Simulation summary

wurtzite CdTe (P63mc), +1.5% uniaxial strain along [1-100], other dimensions held | r2SCAN0 | theoretical energy gap 2.5 eV; vs experimental value: CdTe (P63mc): band gap 1.47 eV (film, UV-Vis absorption)
HfO6SnSr2 (P4/mcc) | MACE-MPA-0 (machine-learned potential) | V/N 14 Å³ per atom
AlGa2O6Sc (R3), -2.4% uniaxial strain along [0001] | GLLB-SC | directionally averaged hole effective mass (harmonic mean) 1.309 m_0
BaCaSe2 (R-3m), at 6 GPa | DFT (PBE) | V/N 28 Å³ per atom